## O6 Ru2 V1 (P-421m, tetragonal)
SevenNet-l3i5 (machine-learned potential) results
volume: 10.7 Å³ per atom

## Ag5 Al2 (I4/mmm, tetragonal)
MS0 results
density of states within about 0.2 eV of the Fermi level: 0.233 states/eV per atom

## Ba1 Na1 Te3 Y1 (Cmcm, orthorhombic)
TASK results
hole mass (harmonic mean over directions): 0.448 m_e

## CdI2-type VTe2, antiferromagnetic order between adjacent (10-10) planes
MS-PBEl results
net moment: 0.00 μB per atom

## Fe1 Ni9 Ti2 (P4/mmm, tetragonal)
PBEsol+DMFT results
largest lasting moment of a d shell in the paramagnet: 2.661 μB
largest instantaneous moment of a d shell: 2.836 μB

## Fe3 Ga1 Mg2 (R-3m, rhombohedral)
DFT (r2SCAN) results
bulk modulus: 96 GPa

## Ge1 Pt1 Si1 Ti1 (P4mm, tetragonal)
PBEsol+DMFT results
largest lasting moment of a d shell in the paramagnet: 0.169 μB
largest instantaneous moment of a d shell: 1.634 μB
mass enhancement of the quasiparticles: 1.113

## ε-InSe (P-6m2, hexagonal), +3.6% [11-20] uniaxial strain, lateral dimensions fixed
HSE06+D3 results
theoretical smallest direct gap: 0.925 eV
energy relative to the unstrained cell: 7.715 meV/atom
uniaxial stress, positive in tension: 2.224 GPa
measured: unstrained InSe (P-6m2): band gap 1.31 eV (4 K, near-band-edge photoluminescence peak)

## Ag2 S4 Sn1 Sr1 (I222, orthorhombic), -2.4% [010] uniaxial strain, lateral dimensions fixed
N12-SX results
theoretical smallest direct gap: 1.829 eV

## O4 Ti1 Zr1 (C2/m, monoclinic)
DFT (r2SCAN) results
shortest distance from Ti to its first shell of neighbours: 1.826 Å
longest distance from Ti to its first shell of neighbours: 2.164 Å

## Co6 Ge1 V1 (P4/mmm, tetragonal), (001) biaxial strain, ε = -1.5%
DFT (PBEsol) results
lattice constant a: 3.499 Å
lattice constant c: 6.945 Å
density: 9.318 g/cm³
mean distance to the nearest neighbour: 2.454 Å
shortest distance from Co to its first shell of neighbours: 2.448 Å
longest distance from Co to its first shell of neighbours: 2.482 Å

## Al2 Co1 Fe1 Mn2 Ni2 (P-4m2, tetragonal)
AM05 results
net moment: 1.11 μB per atom

## Pt2 Ta5 V1 (P-4m2, tetragonal)
MS-B86bl results
net moment: 0.13 μB per atom

## Co2 Si2 Zr1 (I4/mmm, tetragonal), (100) biaxial strain, ε = +3%
DFT (PBEsol) results
volume: 13.6 Å³ per atom

## Ge3 N8 Si3 (R3, rhombohedral), -3% uniaxial deformation along [0001]
evGW@r2SCAN results
theoretical band gap: 5.48 eV

## As4 B3 Ga3 Sb2 (P3m1, trigonal)
mTASK results
theoretical band gap: 0.00 eV